Simulation summary

[PBEsol+SOC] fergusonite gadolinium orthotantalate in C2/c: magnetic moment per atom = 1.16 μB per atom [observed: saturation moment per atom = 1.147 μB (powder, saturating magnetisation at 2 K and 9 T)]
[HSE03] Fe4Co2SnSi in P-4m2: magnetic moment per atom = 1.69 μB per atom
[r2SCAN] CoNiPt2 in P4/mmm: magnetic moment per atom = 0.97 μB per atom
[PBEsol] TiTaO4 in P2_1/c: magnetic moment per atom = 0.12 μB per atom
[PBEsol] Np2Pt2In in P4/mbm (remark: not the ground state): magnetic moment per atom = 1.47 μB per atom
[HSE06] L12 Fe3Pt: magnetic moment per atom = 2.43 μB per atom [observed: saturation moment per atom = 2.2 μB (Cu3Au (L1_2) type, ordered, extrapolated to 0 K, magnetization)]
[PBEsol] Ti2Au3 in P4/nmm, (100) surface, 10.1 Å film: magnetic moment per atom = 0.11 μB per atom
[LDA] Fe2PtAu, slab cut parallel to the (110) plane, thickness of about 8 Å, with substitution of the outermost Au by Ag: magnetic moment per atom = 1.53 μB per atom
[PBEsol] orthorhombic gadolinium scandium oxide: magnetic moment per atom = 1.40 μB per atom
[HSE06] MnAu3 in P6_3/mmc (remark: not the ground state): magnetic moment per atom = 1.15 μB per atom
[LDA] UAuSn in P63/mmc: magnetic moment per atom = 0.85 μB per atom
[r2SCAN] MgV2Se4 in C2/m, (010) surface, 5.1 Å film: magnetic moment per atom = 0.19 μB per atom
[BEEF-vdW] Ni5AuCo2 in I4/mmm: magnetic moment per atom = 0.83 μB per atom
[HSE06] Rh4Ni5 in I4/mmm, (100) facet, 3.9 Å slab: magnetic moment per atom = 1.18 μB per atom
[PBEsol] Fe8Al2Si in C2/m: magnetic moment per atom = 0.97 μB per atom
[r2SCAN] CTa2, slab cut parallel to the (11-20) plane, thickness of about 8 Å, with substitution of the outermost Ta by Cr: magnetic moment per atom = 0.61 μB per atom
[PBEsol] Fe7GaAl4 in P-3m1, (10-10) facet, 10.5 Å slab: magnetic moment per atom = 1.13 μB per atom
[LDA] CaFe2Si2 in I4/mmm, (101) facet, 7.2 Å slab: magnetic moment per atom = 0.64 μB per atom
[PBEsol] Mn2AuC in R-3m: magnetic moment per atom = 1.16 μB per atom
[optB86b-vdW] potassium hexafluoroosmate(V) (KOsF6) in R-3: magnetic moment per atom = 0.38 μB per atom
[BLYP] RbCrSe2 in R3m: magnetic moment per atom = 0.75 μB per atom
[PBEsol] Cu2MnSiS4 in I-42m, (100) surface, 5.3 Å film: magnetic moment per atom = 0.62 μB per atom
[HSE06] Fe3GaSi2 in P6/mmm: magnetic moment per atom = 1.02 μB per atom
[PBEsol] Co4PtNi4 in I4/mmm: magnetic moment per atom = 1.06 μB per atom
[r²SCAN+rVV10] IrPdCo2Si2 in P4mm: magnetic moment per atom = 0.38 μB per atom
[HSE06] BaRhTeO6, slab cut parallel to the (11-20) plane, slab thickness of about 8 Å, indexed in the ordered cell, O atoms nearest the surface replaced with Se: magnetic moment per atom = 0.04 μB per atom
[vdW-DF2] VMnCoPt in P-1 (remark: doubtful): magnetic moment per atom = 0.65 μB per atom
[PBEsol] Li2MnBr2Cl2 in Pmm2: magnetic moment per atom = 0.71 μB per atom
[BEEF-vdW] Ir3Co in R-3m, (11-20) surface, 5.4 Å film: magnetic moment per atom = 0.51 μB per atom
[PBEsol] TmHg in Pm-3m, (110) facet, 10.4 Å slab: magnetic moment per atom = 0.64 μB per atom
[vdW-DF2] Sc3CoIn2 in P4/mmm: magnetic moment per atom = 0.08 μB per atom
[PBEsol] Hf5Mn4Fe in P4/mmm, (110) facet, 8.8 Å slab (remark: doubtful): magnetic moment per atom = 0.65 μB per atom